Pr2Te4O11 (C2/c): theory against experiment

Volume: calculated: revTPSS 15.51 Å³/atom; HSEsol 15.17 Å³/atom; r²SCAN 15.74 Å³/atom; rVV10 15.93 Å³/atom; PBE+D3 15.54 Å³/atom; LDA 14.62 Å³/atom; r2SCAN+D3 15.4 Å³/atom; PBEsol 15.24 Å³/atom; vdW-DF-cx 15.18 Å³/atom; RPBE 18.51 Å³/atom; PBE 16.36 Å³/atom; HSE06 15.95 Å³/atom; MS2 15.52 Å³/atom; PBE0 15.9 Å³/atom | lab: 14.89 Å³/atom (diffraction); 15.30 Å³/atom (diffraction)